Computed values

At the HSE06 level, FrCuF3 (francium copper fluoride) (C2/c) shows a magnetization M of 0.2 μB/atom.

According to HSE06, LuAgBr4 (lutetium silver bromide) (P2/c) has a calculated VBM–CBM gap of 4.1 eV.

At the DD-r²SCANH with spin-orbit coupling level, LiAuF4 (C2/c) shows an offset of the lowest direct gap above the band gap computed with DD-r²SCANH of 0.13 eV.

According to r²SCAN+rVV10, Ta12Os4PdSe2 (tantalum osmium palladium selenide) (I4/mmm) has an enthalpy of formation of -0.3 eV atom⁻¹.

At the r²SCAN+U level, MgMn2FeO4 (magnesium manganese iron oxide) (Pc) shows an average volume per atom of 10 Å^3/atom.

At the r²SCAN level, LiAlGeO4 (Imma) shows an average volume per atom of 9 Å^3/atom. Experimentally, LiAlGeO4 (R-3) has a volume of 11.98 Å³/atom (diffraction).

At the r²SCAN level, BaThF6 (barium thorium fluoride) (C2) shows a density of 6.73 g/cm^3, an energy relative to the most stable decomposition products of -30 meV/atom and an atomization energy per atom of 6.04 eV atom⁻¹. In experiments on BaThF6 (phase not stated), the density is 6.7 g/cm³.

According to r²SCAN+rVV10, tantalum dioxide chloride (Pnma) has a magnetization M of 0.0 μB/atom.